Calculated properties

* TiO2(B) (No. 12), [001], [010] shear strain component = +0.75%: HISS calculated VBM–CBM gap 5.14 eV; vs expt.: unstrained TiO2 (bronze, TiO2(B), C2/m): band gap = 3.15 eV
* InGa3PAs3 (No. 25): GGA-PBEsol calculated VBM–CBM gap 0.34 eV
* zinc blende BAs, uniaxially strained by -1% along [001]: evGW0@r2SCAN calculated VBM–CBM gap 1.82 eV; vs expt.: unstrained BAs (F-43m): band gap = 1.8 eV (approximate value)
* InGaS2Se (Cm), +1.5% biaxial strain in the (001) plane: vdW-DF-C09 calculated VBM–CBM gap 0.38 eV
* BaSrSn (No. 216): AM05 calculated VBM–CBM gap 0.28 eV
* Hf2PtNiGe2 (No. 160), fixed Ti2PtNiGe2 cell: TPSS calculated VBM–CBM gap 0.72 eV
* Ga4AlSb4As (No. 44): TPSSh calculated VBM–CBM gap 0.79 eV
* K2MgTe2 (No. 72), fixed K2CdTe2 cell: HSE calculated VBM–CBM gap 3.13 eV
* Sn4GeS4Se6 (No. 156): evGW0@r2SCAN calculated VBM–CBM gap 0.82 eV
* LiBaP (P4/nmm): vdW-DF3-opt1 (remark: doubtful: the gap is so narrow that the bands may be crossed or inverted) calculated VBM–CBM gap 0.10 eV
* Nb2Ta3 (No. 12), fixed Nb2Mo3 cell: HSE calculated VBM–CBM gap 0.00 eV
* Ag2Al2Se3Te (No. 5), -3% biaxial strain parallel to (001): MN15 calculated VBM–CBM gap 3.61 eV
* HfSi3O8 (No. 12): r²SCAN calculated VBM–CBM gap 4.12 eV
* GaAl3N4 (No. 215): evGW0@PBEsol calculated VBM–CBM gap 4.98 eV; vs expt.: GaAl3N4 (alloy, P63mc): band gap = 5.2 eV (film, doped, 295 K, photoluminescence)
* Ga2AsSb (No. 156): Hartree-Fock calculated VBM–CBM gap 5.36 eV; vs expt.: GaAs0.5Sb0.5 (alloy, F-43m): band gap = 0.81 eV
* La4Y2SnSiC2 (No. 139): HSE calculated VBM–CBM gap 0.00 eV